DFT results

Experiment gives BaF2 (Fm-3m) a formation enthalpy of -287.9 kcal/mol, or -4.162 eV/atom (298 K).
Task: estimate the optB88-vdW result for fluorite-type BaF$_2$.
Answer: formation energy per atom -4.1 eV atom⁻¹

Task: estimate the DFT-PBE result for CsInCl$_3$ (space group I4/m) (remark: it relaxed far from the starting structure).
Answer: unit-cell edge length a 17.492 Å and c 11.272 Å

Experiment gives ZnTa2O6 (Pbcn) a static permittivity of 38 (ceramic, 298 K).
Q: What does RPBE give for trirutile ZnTa$_2$O$_6$?
A: The ε(0) is 56.

As measured, CaSe (Fm-3m) has an electronic permittivity of 5.1 (rock-salt).
Task: estimate the HSEsol result for B1 CaSe.
Answer: optical permittivity ε$_{opt}$ 5.07

As measured, K3B6O10Cl (R3m) has a volume of 12.99 Å³/atom (296 K, diffraction).
Task: estimate the B3LYP result for K$_3$B$_6$O$_{10}$Cl (space group R3m).
Answer: volume per atom 13 Å³/atom

Task: estimate the HSE06+D3 result for Li$_2$GeO$_3$ (space group Cmc2$_1$) (remark: the highest of several in any direction).
Answer: longitudinal optical phonon frequency at the Γ point 933 cm^-1

Q: What does DFT-PBEsol give for LuSi (space group Cmcm)?
A: The formation energy per atom is -0.9 eV atom⁻¹.

Experimentally, Bi2Ga4O9 (Pbam) has a bulk modulus of 102 GPa (synchrotron powder XRD in diamond anvil cell).
Task: estimate the PBE+D3 result for mullite-type Bi$_2$Ga$_4$O$_9$.
Answer: bulk modulus B$_0$ 91 GPa

Experiment gives WB2 (P63/mmc) a volume of 8.91 Å³/atom (diffraction).
Task: estimate the vdW-DF3-opt2 result for hP12-WB$_2$ (space group P6$_3$/mmc).
Answer: volume per atom 9 Å³/atom

When ZrAl2 (P63/mmc) is measured, a = 5.282, c = 8.748 Å (Zn2Mg type).
Task: estimate the r2SCAN-L result for C14 ZrAl$_2$.
Answer: unit-cell edge length a 5.261 Å and c 8.702 Å

As measured, BiSBr (Pnma) has a formation enthalpy of -168.2 kJ/mol (powder, 298 K, decomposition pressure measurements).
Q: What does DFT-PBE give for demicheleite-(Br) (BiSBr) (remark: it relaxed far from the starting structure)?
A: The formation energy per atom is -0.5 eV atom⁻¹.

Q: What does r2SCAN+D3 give for KEuSiS$_4$ (space group P2$_1$)?
A: The net magnetic moment μ is 0.9 Bohr magnetons per atom.

In experiments on AgAlSe2 (I-42d), a = 5.968, c = 10.77 Å (chalcopyrite, 298 K).
Q: What does vdW-DF3-opt2 give for chalcopyrite AgAlSe$_2$?
A: The unit-cell edge length a is 5.983 Å and the c is 11.001 Å.

Q: What does r2SCANh give for Na$_2$In$_2$GeS$_6$ (space group Cc)?
A: The formation energy per atom is -0.9 eV atom⁻¹.

In the lab, FePS3 (C2/m) shows an ordered moment of 4.52 μB (monoclinic layered, single crystal, for Fe, 2 K, single-crystal neutron diffraction).
Q: What does vdW-DF3-opt2 give for FePS$_3$ (space group C2/m)?
A: The Fe spin moment is 0.00 μB.

Measurements on Li2S (Fm-3m) find a = 5.704 Å (C1 (fluorite or antifluorite type)).
Q: What does revPBE give for antifluorite Li$_2$S (space group Fm$\bar{3}$m)?
A: The unit-cell edge length a is 5.776 Å.

Task: estimate the DFT-r2SCAN result for rhombohedral CsGeCl$_3$ (space group R3m).
Answer: volume per atom 33 Å³/atom

Q: What does vdW-DF3-opt2 give for A15 Nb$_3$Ge?
A: The net magnetic moment μ is 0.0 Bohr magnetons per atom.

Measurements on SrF2 (Fm-3m) find a shear modulus of 34.91 GPa (fluorite, 295 K, Hill average of single-crystal constants, ultrasonic pulse), a Young's modulus of 88 GPa (298 K), a Poisson's ratio of 0.29, a C11 of 124 GPa (single crystal) and a C12 of 43.05 GPa (fluorite, single crystal, 300 K, ultrasonic).
Q: What does vdW-DF-cx give for cubic SrF2 (space group Fm-3m)?
A: The polycrystalline shear modulus G is 34.5 GPa, the tensile modulus (isotropic) is 88.9 GPa, the isotropic Poisson's ratio is 0.289, the C11 is 122 GPa, the C12 is 44.1 GPa and the C13 is 44.1 GPa.

Experiment gives Y2Fe14B (P42/mnm) a Debye temperature of 429 K (298 K).
Task: estimate the revPBE result for Y$_2$Fe$_{14}$B (space group P4$_2$/mnm).
Answer: longitudinal velocity of sound 5.73 km s⁻¹, transverse sound speed c$_T$ 3.18 km s⁻¹ and Debye characteristic temperature 441 K

Task: estimate the B3LYP result for ZrI$_3$ (space group Pmmn) (remark: it relaxed far from the starting structure).
Answer: calculated band gap 1.8 eV

In the lab, CeN (Fm-3m) shows a volume of 15.73 Å³/atom (diffraction).
Q: What does vdW-DF3-opt2 give for CeN (space group Fm$\bar{3}$m)?
A: The volume per atom is 16 Å³/atom.

Task: estimate the AM05 result for CoGa$_3$ (space group P4$_2$/mnm).
Answer: net magnetic moment μ 0.0 Bohr magnetons per atom

Q: What does PBE0 give for Sr$_2$CuO$_2$Cl$_2$ (space group I4/mmm)?
A: The formation energy per atom is -2.2 eV atom⁻¹.